{"compound": "rutile-type vanadium difluoride(001) surface", "system": "8.2 Å film", "method": "LDA+U", "maximum local spin moment [Bohr magnetons]": 2.650}
{"compound": "CaCd2P2", "space_group": "P-3m1", "system": "(11-20) surface, 6.5 Å film", "method": "PBE0@PBE", "calculated Eg [eV]": 1.75, "experiment": "bulk CaCd2P2 (P-3m1): band gap = 1.58 eV (powder, photoluminescence)"}
{"compound": "PbGa₂GeTe₂", "space_group": "C2/m, No. 12", "system": "freestanding sheet, 2 layers", "method": "r²SCAN+D3(BJ)", "nearest-neighbor distance averaged over all atoms [angstrom]": 2.594, "vertical height h between the lowest and highest atoms [angstrom]": 20.47, "mean interlayer distance [angstrom]": 11.93}
{"compound": "ordered Hf₀.₅Zr₀.₅N", "space_group": "P4/mmm, No. 123", "method": "AM05", "calculated Eg [eV]": 0.00}
{"compound": "K₃B₂Nb₃O₁₂", "space_group": "P6̄2m, No. 189", "method": "DFT-PBEsol", "formation energy from the elements [eV/atom]": -2.60}
{"compound": "Mn₉AgIr₂N₃", "space_group": "P3̄m1, No. 164", "method": "SevenNet-l3i5 (machine-learned potential)", "bulk modulus [GPa]": 229}
{"compound": "Li4H3ZnN3", "space_group": "Imm2", "method": "DFT-PBE", "Voigt–Reuss–Hill shear modulus [GPa]": 44.13, "modulus of elasticity (Hill average) [GPa]": 104.8}
{"compound": "RbNaH2O2", "space_group": "Pm", "system": "neutral F interstitial, under +1% of biaxial strain in the (001) plane (on the ordered crystal's own axes), 36-atom cell", "method": "DFT (LDA)", "remark": "doubtful", "total spin magnetic moment of the cell [Bohr magnetons]": 0.001, "maximum local spin moment [Bohr magnetons]": 0.002}